{"compound": "InHg", "space_group": "R-3m", "method": "MACE-MPA-0 (machine-learned potential)", "average volume per atom [Å³ per atom]": 27.1, "measured": "volume = 24.34 Å³/atom (diffraction)"}
{"compound": "TaTi", "space_group": "P-3m1", "method": "DFT-r2SCAN", "enthalpy of formation [eV per atom]": 0.16}
{"compound": "Ni2NaK2F7", "space_group": "I4/mmm", "method": "PBE+U", "average volume per atom [Å³ per atom]": 14.3}
{"compound": "RhAl", "space_group": "P-6m2", "method": "DFT-PBEsol", "average volume per atom [Å³ per atom]": 13.8}
{"compound": "W2Se3S", "system": "two-dimensional crystal, biaxially strained in plane by +2.4%", "method": "DFT-PBE", "electron effective mass m* [m₀]": 0.31}
{"compound": "Cu3IrTi4", "space_group": "P4/mmm", "method": "revPBE", "enthalpy of formation [eV per atom]": -0.27}
{"compound": "GaInO3", "space_group": "R32", "method": "DFT-PBEsol", "ρ_calc [g/cm^3]": 6.907, "mean nearest-neighbour distance [angstrom]": 2.029, "unit-cell parameter a [angstrom]": 5.280, "lattice parameter c [angstrom]": 13.90, "mean distance d_avg of the 6 nearest atoms from the Ga site [angstrom]": 2.025}
{"compound": "PtLaGe", "space_group": "I4_1md", "method": "PET-OMat-S (machine-learned potential)", "enthalpy of formation [eV per atom]": -1.10}
{"compound": "Al3P2As", "space_group": "Cm", "system": "in the unit cell of Ga3P2As", "method": "DFT (LDA)", "reciprocal of the direction-averaged inverse hole effective mass [m₀]": 0.390}
{"compound": "CuAu-ordered GaAlAs2", "space_group": "P-4m2", "system": "+3% uniaxial strain along [100], other dimensions held", "method": "HSE06@PBE", "theoretical direct band gap [eV]": 1.657}
{"compound": "SrLuMn4O7", "space_group": "Cc", "method": "PBE+U", "total magnetic moment per atom [μB/atom]": 0.08}
{"compound": "Pb2Pd", "space_group": "I4/mcm", "system": "-3% [001] uniaxial strain", "method": "DFT-PBEsol", "theoretical bandgap [eV]": 0.00, "measured": "unstrained Pb2Pd (C16, I4/mcm): band gap = 0 eV (a metal, no gap)"}
{"compound": "Co3MnLi4O8", "space_group": "R-3m", "method": "DFT-r2SCAN", "remark": "doubtful", "density of electronic states g(E) within roughly 0.4 eV on either side of the Fermi level [states/eV per atom]": 0.322, "spin polarisation in the vicinity of the Fermi level [%]": -38.08}
{"compound": "V2O5", "space_group": "Cm", "system": "in the unit cell of Ta2O5", "method": "DFT-PBE", "remark": "doubtful", "electron effective mass m* [m₀]": 4.12}
{"compound": "NbTaHfC3", "space_group": "P3m1", "method": "DFT-r2SCAN", "density of electronic states g(E) within roughly 0.4 eV on either side of the Fermi level [states/eV per atom]": 0.266}
{"compound": "TiZrBa2O6", "space_group": "P4/mmm", "system": "-1.6% equibiaxial strain in (110)", "method": "DFT-PBE", "unit-cell parameter a [angstrom]": 5.816, "lattice parameter c [angstrom]": 4.093, "ρ_calc [g/cm^3]": 6.116, "mean nearest-neighbour distance [angstrom]": 2.184, "smallest first-neighbour distance of zirconium [angstrom]": 2.047, "longest center-to-vertex distance in the Zr coordination polyhedron [angstrom]": 2.142}